{"formula": "AgZn2InO4", "sg": "I-42m", "xc": "HISS", "calculated electronic band gap [eV]": 2.05}
{"formula": "TiNiCuAl", "sg": "F-43m", "case": "-1% (001) biaxial strain", "xc": "SCAN+rVV10", "average volume per atom [A^3/atom]": 12.6}
{"formula": "Cs2AuAs", "sg": "Cmcm", "xc": "PET-OMAD-S+D3(BJ) (machine-learned potential)", "remark": "doubtful: it relaxed to a cell whose proportions differ from the given one's by over 8%; without LO-TO splitting", "highest Γ-point phonon frequency [cm⁻¹]": 219}
{"formula": "Y2AgAuS4", "sg": "Pm", "xc": "HISS", "electron band mass [mₑ]": 0.37}
{"formula": "Cd5ZnTe2S2Se2", "sg": "Cm", "xc": "LDA", "remark": "doubtful: it includes the strain energy of another functional's geometry", "E_mix (ref. Cd5ZnS4Se2 and Cd5ZnTe4Se2, both Cm) [meV/atom]": 22.20}
{"formula": "GeHfO4", "sg": "Cmmm", "xc": "SevenNet-0 (machine-learned potential)", "remark": "without LO-TO splitting", "highest Γ-point phonon frequency [cm⁻¹]": 767}
{"formula": "NbPd2Sn", "sg": "Fm-3m", "xc": "MACE-MPA-0 (machine-learned potential)", "remark": "doubtful: the cell is unstable against strain in DFT", "single-crystal elastic constant C11 [GPa]": 133.6, "single-crystal elastic constant C12 [GPa]": 144.8, "single-crystal elastic constant C44 [GPa]": 51.06}
{"formula": "Ag2CdGeSe3Te", "sg": "Cm", "case": "+0.8% (010) biaxial strain", "xc": "HSEsol", "calculated electronic band gap [eV]": 0.62}
{"formula": "Ba2HfS2Se2", "sg": "I4/mmm", "case": "(001) plane strained biaxially by +2.4%, remaining dimensions unchanged", "xc": "r2SCAN", "minimum optical phonon frequency ω_min at the Γ point (imaginary modes negative) [cm⁻¹]": 52.47}
{"formula": "RhAl3", "sg": "Pmmn", "xc": "PET-OMat-S (machine-learned potential)", "ΔEf [eV per atom]": -0.55}
{"formula": "V2Co3Ni", "sg": "Cmmm", "case": "P = 2.5 GPa", "xc": "HSE06", "N(E) within ~0.2 eV of EF [states/eV per atom]": 0.659}
{"formula": "NbTiS4", "sg": "P-1", "xc": "HSE06+D3(BJ)", "N(E) within ~0.4 eV of EF [states/eV per atom]": 0.320, "ω_max(Γ) of the simulation cell [cm⁻¹]": 435.3}
{"formula": "B2 RhIn", "case": "(110) plane strained biaxially by +1.6%, remaining dimensions unchanged", "xc": "PBEsol", "N(E) within ~0.2 eV of EF [states/eV per atom]": 0.628, "Fermi velocity averaged over the Fermi surface [10⁵ m/s]": 3.940, "strain energy [meV/atom]": 9.478, "direction-averaged in-plane stress σip (positive for tension) [GPa]": 5.572}
{"formula": "Ta4Pt", "sg": "Fmmm", "xc": "r2SCAN", "unit-cell edge length a [Å]": 3.580, "b-axis lattice constant [Å]": 4.387, "lattice parameter c [Å]": 22.18, "ρ_calc [g cm⁻³]": 17.52, "mean NN distance [Å]": 2.783, "mean bond length at the Ta site for 14-fold coordination [Å]": 3.040}
{"formula": "cooperite (PtS)", "case": "P = 3 GPa", "experiment": "PtS (P42/mmc) at ambient pressure: optical gap 0.8 eV (298 K)", "xc": "HSE06", "calculated electronic band gap [eV]": 1.66}
{"formula": "ZrNiCuAl", "sg": "F-43m", "xc": "r2SCAN", "remark": "without LO-TO splitting", "highest Γ-point phonon frequency [cm⁻¹]": 280}
{"formula": "CrMoAu10", "sg": "C2/m", "xc": "PBEsol", "remark": "doubtful", "net spin moment [μB/atom]": 0.25}
{"formula": "GaAlNP", "sg": "Pmc21", "xc": "r2SCAN", "unit-cell edge length a [Å]": 3.515, "b-axis lattice constant [Å]": 6.047, "lattice parameter c [Å]": 5.683, "ρ_calc [g cm⁻³]": 3.896, "mean NN distance [Å]": 2.042, "shortest Al–neighbor distance in the first coordination shell [Å]": 1.897}
{"formula": "ReTe2", "sg": "P63/mmc", "xc": "LDA", "remark": "without LO-TO splitting", "highest Γ-point phonon frequency [cm⁻¹]": 218}
{"formula": "MgScPt", "sg": "Cmcm", "xc": "HSE06", "average volume per atom [A^3/atom]": 18.7}
{"formula": "Nb2C", "sg": "P-3m1", "experiment": "NbC0.5 (alloy, orthorhombic): band gap 0 eV (a metal, no gap)", "xc": "rev-vdW-DF2", "calculated electronic band gap [eV]": 0.00}
{"formula": "LiLa2RuO6", "sg": "C2/m", "xc": "PBEsol", "remark": "not the ground state; without LO-TO splitting", "highest Γ-point phonon frequency [cm⁻¹]": 694}
{"formula": "LaMnSi", "sg": "P4/nmm", "xc": "PBEsol", "calculated electronic band gap [eV]": 0.00}
{"formula": "trigonal Se", "case": "+0.75% strain applied along the [1-100] axis", "experiment": "unstrained Se (P3221): smallest direct gap 1.95 eV (at an unstated temperature)", "xc": "LDA", "calculated min. direct gap [eV]": 1.439}